Computed values

inverse perovskite LiBaH₃; PBE0@PBE; theoretical E_gap: 3.92 eV
rhombohedral KIO₃ in #160, input structure in space group R3m; HSE06@PBE; theoretical E_gap: 3.49 eV [lab value: KIO3 (P1): optical gap 4.02 eV (single crystal, 298 K, optical absorption edge)]
In2GaAlO6 in Cm; PBE0@PBE; theoretical E_gap: 4.09 eV
O3 Se1 Sn2 in #166; r2SCAN+rVV10; theoretical E_gap: 2.06 eV
Ag2 Br1 Cl1 in #38; HSE06@PBE; theoretical E_gap: 1.57 eV
Ge2 N8 Si3 Sn1 in #12, uniaxially strained by +2.4% along [100]; GLLB-SC; theoretical E_gap: 2.57 eV
In5GaPAs5 in P3m1; TPSS; theoretical E_gap: 0.00 eV
B3 Fe1 N4 in #187, under 0.5 GPa; PBE+D3(BJ); theoretical E_gap: 0.00 eV
Ge2 Si2 V3 W1 in #6, under +1.5% shear between [010] and [100]; DFT-PBEsol; theoretical E_gap: 0.00 eV
hcp Al in P63/mmc, at 4.5 GPa; DFT (LDA); theoretical E_gap: 0.00 eV [lab value: Al (phase not stated) at ambient pressure: band gap 0 eV (a metal, no gap)]
hafnium platinum sulfide (HfPtS₄) in #10, ε_biax = -1.2% in the (100) plane; DFT-HSE06; theoretical E_gap: 1.39 eV
cubic PbZrO3 in Pm-3m; DFT-HSE06; theoretical E_gap: 3.48 eV
CoPtNiAl in Pmmm; DFT-PBE; theoretical E_gap: 0.00 eV
Ge5 Sn3 in #156, uniaxially strained by -1.2% along [0001]; PBE0 (remark: doubtful: the step to a band edge, which was taken from another method's bands, may not hold here); theoretical E_gap: 0.25 eV
tin silicide (SnSi₅) in #156; HSE06@PBE; theoretical E_gap: 0.63 eV
orthorhombic MgSiN2 in Pna21, +2.4% uniaxial strain along [010]; DFT-PBEsol; theoretical E_gap: 3.96 eV [lab value: unstrained MgSiN2 (wurtzite-type superstructure, orthorhombic, Pna21): band gap 5.6 eV (powder, X-ray absorption and emission spectroscopy)]
C2 Ge1 Si1 in #160, under 1.5 GPa; PBE+D3(BJ) (remark: doubtful); theoretical E_gap: 0.00 eV
PbZnTe2 in P3m1; DFT (LDA) (remark: doubtful: the gap is so narrow that the bands may be crossed or inverted); theoretical E_gap: 0.14 eV
CaB2SnO6 in R-3; GW (G0W0@PBE); theoretical E_gap: 5.96 eV
O8 Si1 Sn1 Zr2 in #38; DFT-PBEsol; theoretical E_gap: 1.66 eV
Bi1 P1 Se1 Te2 in #160; GW (G0W0@PBE) (remark: doubtful: the step to a band edge, which was taken from another method's bands, may not hold here); theoretical E_gap: 0.00 eV
CuAu-ordered GaAlN2 in P-4m2, -3% uniaxial strain along [001]; DFT-PBE; theoretical E_gap: 2.76 eV
intermetallic TiMo₃Co₈ in #115, ε_biax = +2% in the (001) plane; SCAN; theoretical E_gap: 0.00 eV
intermetallic PtAgCuAl in #216; DFT (LDA); theoretical E_gap: 0.00 eV
rock salt CuCl; GFN1-xTB (tight binding); theoretical E_gap: 1.23 eV [lab value: CuCl (zincblende, F-43m): band gap 3.4 eV]
strontium nitride (SrN₂) in #139; PBE+D3(BJ); theoretical E_gap: 0.00 eV
Hf1 S1 Se1 in #156, uniaxially strained by +0.75% along [11̄00]; GW (G0W0@PBE); theoretical E_gap: 1.28 eV
intermetallic Ni₃Sn₃Bi in #8; DFT-r2SCAN; theoretical E_gap: 0.00 eV
lithium bismuth niobium oxide (LiBiNb₂O₆) in #123; HSE03; theoretical E_gap: 0.00 eV
zinc blende SiGe, under +1.8% shear between [110] and [001]; PBE0; theoretical E_gap: 1.72 eV [lab value: Si0.5Ge0.5 (alloy, amorphous): optical gap 1.43 eV (film, hydrogenated a-Si,Ge:H, about 50 at.% Ge, magnetron sputtered, Tauc plot)]
WMoSe4, sheet, +2% biaxial strain in its plane; GFN1-xTB (tight binding); theoretical E_gap: 1.40 eV
Cd1 S3 Se3 Zn5 in #156; HSE06@PBE; theoretical E_gap: 2.11 eV